Calculated properties

α-SnSe (Pnma) by r2SCAN+rVV10 => magnetic moment 0.00 μB per atom
Ba2Y2O5 (C2/m) by DFT (r2SCAN) => theoretical least direct gap 3.50 eV
Ho2Pd2In (P4/mbm), (210) surface by DFT (r2SCAN) => surface energy 1.33 J/m²
Tb(SeO3)F (P2_1/m) by DFT (r2SCAN) => formation energy -2.58 eV per atom
La4Ru (Pnma) by r2SCAN+rVV10 => theoretical band gap 0.00 eV
YSc3O6 (Ia-3) by DFT (r2SCAN) => formation energy -3.83 eV per atom
Ni7Si (Fm-3m), (110) facet by DFT (r2SCAN) => surface energy 2.45 J/m²
KTlGeTe5 (I4/mcm) by DFT (r2SCAN) => formation energy -0.38 eV per atom
AgZn2GaSe4 (I-42m) by an optimally tuned hybrid with spin-orbit coupling => theoretical band gap 2.24 eV
stannite-type Cu2CdSnSe4 by DFT (r2SCAN) => density 5.70 g/cm³, energy above competing phases 7 meV/atom, cohesive energy 3.23 eV/atom, states at Fermi level 0.00 per eV per atom; vs lab value: density = 5.77 g/cm³ (tetragonal)
Al2HfO5 (Cmcm) by a search for hops corrected in HSE06 (with a learned potential, which alone relaxed some or all structures) (remark: here with no correction for the supercell's size) => migration barrier for interstitial Cu along the easiest path, by HSE06 0.79 eV
Ag2HgGeTe2Se2 (C2), interstitial gallium atom (Ga_i) by the study of a defect in HSE06 (with r2SCAN+rVV10's lattice and size correction) => defect's deepest level by HSE06, from the nearer band edge 0.18 eV
1T-NbS2 (P-3m1) by r2SCAN+rVV10 => shear modulus 33 GPa, Young's modulus 80 GPa
Ge3As2P (C2/m) by DFT (r2SCAN) => binding energy of a hydrogen-like donor 52.8 meV, orbital radius of a hydrogen-like donor 12.4 Å, static permittivity that screens a point charge 10.9
monoclinic Y2O3 (C2/m) by DFT (r2SCAN) => volume 13.8 Å³ per atom; vs lab value: Y2O3 (Ia-3): volume = 14.87 Å³/atom (diffraction)
ScTiSn (I4/mmm) by DFT (r2SCAN) => largest atomic moment 1.07 μB, magnetisation 0.31 T, size of the spin polarisation at Fermi level 51 %, lead of parallel spins over the best other order 31 meV per magnetic atom
Cu3Mg2SbO6 (R-3c) by hybrid DFT (HSE06) => volume 11.9 Å³ per atom
CdV4O10 (P-1) by r2SCAN+U (remark: the magnetic order is undecided) => magnetic moment 0.13 μB per atom
Cs2Cd3Te4 (Ibam) by r2SCAN+rVV10 => density 5.42 g/cm³, energy above competing phases -35 meV/atom, cohesive energy 2.60 eV/atom; vs lab value: Cs2Cd3Te4 (phase not stated): density = 5.54 g/cm³
ScZr5N4 (C2/m) by DFT (PBEsol) => magnetic moment 0.00 μB per atom
ordered Ta1.75Nb0.25W (Immm), (100) facet by r2SCAN+rVV10 => surface energy 3.16 J/m²
rock-salt CaPo by r2SCAN+rVV10 => volume 34.4 Å³ per atom
SrAu10Zn2 (Fmmm), (012) facet by DFT (r2SCAN) => work function 4.66 eV
Rh7Sb (Fm-3m) by DFT (r2SCAN) => shear modulus 125 GPa, Young's modulus 323 GPa